Simulation summary

Sn3Ge4C3 (Cm) by DFT-LDA (remark: doubtful: the k-mesh, or the interpolation on it, may be too coarse) → average DOS within approximately ±0.4 eV of the Fermi level 0.213 states/eV per atom
monoclinic As4Cl4S3Se (Cm) by rSCAN → hole effective mass (harmonic mean over directions) 1.745 mₑ
rhombohedral BiFeO3, uniaxially strained by -1.5% along [0001], zero transverse strain by mBJ → largest local magnetic moment (spin contribution) 3.999 μ_B; vs observed: BiFeO3 (R3c): ordered moment = 3.9 μB (for Fe, give or take 0.2, including the spin that spreads onto neighbouring oxygen, at 5 K, by inelastic neutron scattering, on a single crystal)
tetragonal Al2Ni3PdTi2 (P-4m2) by PET-OMat-S (machine-learned potential) (remark: without LO-TO splitting) → maximum zone-center phonon frequency (no LO-TO splitting) 324 1/cm
tetragonal AsKZn (P4/nmm) by r²SCAN0 → computed minimum direct energy gap 1.720 eV
orthorhombic Ag2BaCaSn2 (Imm2), biaxial ε_∥ = -0.75%, (100) plane by r²SCAN → average DOS within approximately ±0.2 eV of the Fermi level 0.268 states/eV per atom, energy relative to the unstrained structure 0.774 meV atom⁻¹, mean in-plane normal stress in the tension-positive convention -0.604 GPa
tetragonal ordered Hf2Ge0.5Si0.5 (I422) by r²SCAN+D3(BJ)-ATM → mean atomic volume 18.7 A^3/atom
tetragonal ordered PbS0.5Se0.5 (P-4m2) by GW (G0W0 from PBEsol) → computed minimum direct energy gap 1.118 eV; vs observed: PbS0.5Se0.5 (alloy, Fm-3m): band gap = 0.33 eV (300 K)